First-principles data

crystal & symmetry & case & functional & remark & result & measured \\
\hline
strontium hafnium tin oxide Sr$_{3}$Hf$_{2}$SnO$_{9}$ & P$\bar{3}$m1, no. 164 & - & DFT-PBEsol & - & enthalpy of formation -3.10 eV atom⁻¹ & - \\
Hg2Ge2N3Cl3 & R3 & - & HSE06@PBE & - & theoretical direct band gap 1.361 eV & - \\
BST 50/50 & Fm$\bar{3}$m, no. 225 & -1% [110] uniaxial strain & DFT-r2SCAN & - & ρ$_{calc}$ 5.612 g/cc; mean distance to the closest neighbouring atom 2.133 Å; shortest O–X distance (X in the first shell) 1.971 Å; longest O–neighbour distance in the first coordination sphere 1.984 Å; mean transverse normal strain 0.231 % & - \\
SnSiO4 & I41md & -2.4% biaxial strain in the (001) plane & MACE-MPA-0 (machine-learned potential) & - & mean atomic volume 10.0 Å^3/atom & - \\
hafnium(IV) sulfide & P$\bar{3}$m1, no. 164 & lattice fixed to that of HfSe$_{2}$ & DFT (LDA) & - & lowest optical-branch frequency at the BZ center (negative for an imaginary mode) 138.3 cm-1 & - \\
calcium rhodium chromium oxide Ca$_{6}$RhCr$_{3}$O$_{12}$ & R$\bar{3}$, no. 148 & - & PBE+U & - & theoretical E$_{g}$ sampled on the k-grid (possibly larger than the full-zone gap, set to 0 when less than 0.1 eV) 1.91 eV & - \\
ordered Ta$_{0.75}$Nb$_{0.25}$Ir$_{2}$ & P3m1, no. 156 & lattice fixed to that of Ta$_{3}$NbCo$_{8}$ & DFT (LDA) & - & DOS within ~0.4 eV of E$_{F}$ 0.744 states/eV per atom & - \\
tantalum germanide TaGe & P6$_{3}$/mmc, no. 194 & at 4 GPa, starting from the NiAs-type structure & DFT-r2SCAN & - & theoretical VBM–CBM gap 0.00 eV & - \\
lepidocrocite (HFeO$_{2}$) & Cmcm, no. 63 & P = 2.5 GPa & DFT-PBEsol & not the ground state & DOS within ~0.2 eV of E$_{F}$ 0.641 states/eV per atom; spin polarization around the Fermi energy -95.12 %; max. atomic spin moment m$_{s}$ 0.939 μ_B & HFeO2 (α (goethite), Pnma) at ambient pressure: ordered moment 4 μB (for Fe) \\
scandium zirconium silicide ScZr$_{3}$Si$_{4}$ & Imm2, no. 44 & ε$_{biax}$ = +2% in the (001) plane & DFT-PBE & - & longest Sc–neighbour distance in the first coordination sphere 2.946 Å; out-of-plane strain ε$_{⊥}$ for the (001) orientation -0.857 % & - \\
Mn$_{6}$PbGeC$_{2}$ & P4/mmm, no. 123 & - & DFT (LDA) & doubtful: the average over energy may be far from the value at the Fermi level itself, and can even change the other way & DOS within ~0.2 eV of E$_{F}$ 0.848 states/eV per atom; spin polarization around the Fermi energy -44.58 % & - \\
chalcopyrite magnesium silicon nitride & - & - & PW91 & - & K$_{0}$ 168 GPa & MgSiN2 (Pna21): bulk modulus 184 GPa (powder) \\
yttrium indium aluminum nitride YIn$_{2}$Al$_{2}$N$_{5}$ & Cm, no. 8 & +1% [010] uniaxial strain & DFT-PBE & - & direction-averaged hole mass m$_{h}$ (harmonic mean) 1.881 m_0; strain energy E$_{s}$ 0.705 meV atom⁻¹; uniaxial stress (tension positive) 1.702 GPa & - \\
indium scandium nitride InSc$_{2}$N$_{3}$ & I4/mmm, no. 139 & lattice fixed to that of YSc$_{2}$N$_{3}$ & PET-MAD-S 1.6 (machine-learned potential) & - & G$_{VRH}$ 106.0 GPa; Young's modulus E in the Hill approximation 258.4 GPa; elastic constant C$_{11}$ 323.9 GPa; elastic constant C$_{12}$ 23.96 GPa; elastic constant C$_{13}$ 109.7 GPa; elastic constant C$_{33}$ 243.0 GPa & - \\
Mn-Co-Ni compound MnCoNi$_{2}$ & Pmmm, no. 47 & -0.8% [100] uniaxial strain & DFT-PBEsol & - & magnetic moment 0.00 Bohr magnetons per atom & - \\
ScTaCd2As2 & F222 & - & DFT-PBEsol & - & mean atomic volume 18.4 Å^3/atom & - \\